How well do first-principles methods describe Li2C2O4 (P21/c)?

Formation energy: measured: -1375 kJ/mol, or -1.782 eV/atom (formation enthalpy, powder, 298.15 K, solution calorimetry) | calculated: DFT-PBEsol -1.673 eV/atom; SevenNet-0 (machine-learned potential) -1.657 eV/atom; HSE06+D3 -1.687 eV/atom; DFT (r2SCAN) -1.715 eV/atom; r2SCAN+rVV10 -1.744 eV/atom; DFT (LDA) -1.928 eV/atom; hybrid DFT (HSE06) -1.65 eV/atom